Calculations on γ′-tetracobalt nitride (at the lattice parameters of Mn4N) with SevenNet-l3i5 (machine-learned potential) yield a compression modulus of 197 GPa.
With DFT-r2SCAN, we obtain for LaAg (space group Pm-3m) (at the lattice parameters of LaHg) a compression modulus of 41 GPa. As measured, unstrained LaAg (Pm-3m) has a bulk modulus of 48.9 GPa (270 K, from measured elastic constants).